| Formula | Symmetry | System | Method | Volume [Å³/atom] | observed |
|---|---|---|---|---|---|
| InTi<sub>2</sub> | Cmcm | - | optB88-vdW | 18 | - |
| LuK<sub>3</sub>BrCl<sub>5</sub> | P1 | - | r²SCAN | 33 | - |
| Mo<sub>6</sub>Ta<sub>4</sub>TiZr | C2/m | at 7.5 GPa | r²SCAN | 16 | - |
| TaNb<sub>2</sub>TiC<sub>4</sub> | Pmm2 | - | GGA-PBEsol | 11 | - |
| Al<sub>4</sub>Co<sub>5</sub>Ge | P4/mmm | +0.5% uniaxial strain along [001] | MACE-MPA-0 (machine-learned potential) | 12 | - |
| paratellurite (tellurium dioxide) | - | - | GGA-PBEsol | 15 | volume = 14.70 Å³/atom (diffraction) |
| CuLuOS | Cmme | - | SevenNet-0 (machine-learned potential) | 16 | - |
| In<sub>2</sub>Ti<sub>6</sub>O | Fm-3m | - | MS2 | 16 | - |
| SnSi<sub>4</sub>Ge<sub>2</sub>C | Pm | -1% biaxial strain in the (001) plane | r²SCAN+SOC | 19 | - |
| Ru<sub>4</sub>Ca<sub>2</sub>Sr<sub>2</sub>SiGe<sub>3</sub> | I4mm | +0.8% biaxial strain in the (001) plane | MACE-MPA-0 (machine-learned potential) | 22 | - |
| SnGaAg<sub>2</sub> | P4/mmm | - | MACE-MPA-0 (machine-learned potential) | 20 | - |
| HgTi | P4/nmm | - | rMS-RPBEl | 19 | HgTi (P4/mmm): volume = 18.29 Å³/atom (diffraction) |
| TaCoRh2 | P4/mmm | - | BEEF-vdW | 14 | - |
| h-BN-type ZnO | P63/mmc | - | LDA | 11 | ZnO (P63mc): volume = 11.90 Å³/atom (293 K, diffraction) |
| Zn<sub>2</sub>KRbP<sub>2</sub> | P-3m1 | - | LDA | 23 | - |
| TaBiO5 | C2/c | - | TM | 17 | - |